Computed values

formula; space group; case; experiment; theory; remark; net magnetic moment μ [μB/atom]
AgPrO; P4/nmm; -; -; PBEsol+U; -; 0.67
Cu8Co; I4/mmm; -; -; r2SCAN+rVV10; -; 0.20
VSe2; R3m; at 3 GPa; -; HSE06+D3(BJ); -; 0.33
Ni3AgN; Pm-3m; +3% biaxial strain in the (001) plane; -; r2SCAN+SOC; -; 0.25
L12 FeNi3; -; +2.4% biaxial strain in the (001) plane, other dimensions held; unstrained FeNi3 (Cu3Au type, Pm-3m): saturation moment per atom = 1.2 μB (ordered, approximate); optB88-vdW; -; 1.17
MnPd2In; Fm-3m; at 10 GPa; -; rVV10+SOC; -; 1.00
Pd3Mn; R-3m; -; -; LDA; -; 1.08
VSrF6; R-3m; +2% biaxial strain in the (11-20) plane, other dimensions held; -; r2SCANh; -; 0.12
Al3AgTi2; R-3m; -; -; PBEsol; -; 0.10
MnZnF6; R-3; on the lattice of ZnIrF6; unstrained MnZnF6 (LiSbF6 type, R-3): saturation moment per atom = 0.359 μB (4.2 K, magnetization vs 1/H); WC; -; 0.38
NiMgO2; I4_1/amd; +2% biaxial strain in the (001) plane; -; HSE06; not the ground state; 0.50
VSn2I6; C2/m; -; -; PBEsol+SOC; -; 0.33
CrRbS2; R3m; -; -; optB86b-vdW+U; -; 0.75
WRu; Pm-3m; on the lattice of TiRu; -; r2SCAN; doubtful; 0.55
InCdMoF6; P312; -; -; mBEEF; -; 0.33
Al2FeMn; P4/mmm; -; Al2FeMn (alloy, Pm-3m): saturation moment per atom = 0.4725 μB (5 K, vibrating sample magnetometry); LDA; -; 0.58
RuSrBa2Se6; I4/m; -; -; PBEsol; -; 0.07
Cd2Fe3Si; R-3m; -; -; LDA; -; 1.02
L10 PdMn; P4/mmm; -; -; rSCAN; -; 0.00
AuTi3N; Pm-3m; -; -; LDA; -; 0.00
double perovskite CoFeLa2O6; R-3; -; -; HISS; -; 0.50
Mn2CrSi; Fm-3m; on the lattice of WMn2Si; -; PBEsol+SOC; doubtful; 0.02
HfWCu4; F-43m; on the lattice of HfWZn4; -; r2SCAN; -; 0.46
VHf2SSe5; P3m1; on the lattice of Hf2SnSSe5; -; LDA; -; 0.12
Mn6Ta3ZrHf2; Cmmm; -; -; optB88-vdW; -; 0.00
CoB; P6_3/mmc; on the lattice of IrB; -; mBEEF; -; 0.39
Mn2InGa; P4/mmm; -; -; WC; -; 1.24
wolframite-type MoNiO4; -; -2.4% uniaxial strain along [100]; -; r2SCAN; not the ground state; 0.33
Ni4PdPt; F-43m; on the lattice of MnPdNi4; -; r2SCAN; -; 0.57
V6Mn4CoPd; I4/mmm; -; -; PBEsol; -; 0.09
D019 Co3W; -; -; -; r2SCAN+rVV10; -; 0.41
quaternary Heusler SnNiCoMn; -; -; saturation moment per atom = 1.2 μB (5 K, magnetisation isotherm to 50 kOe); LDA+SOC; -; 1.16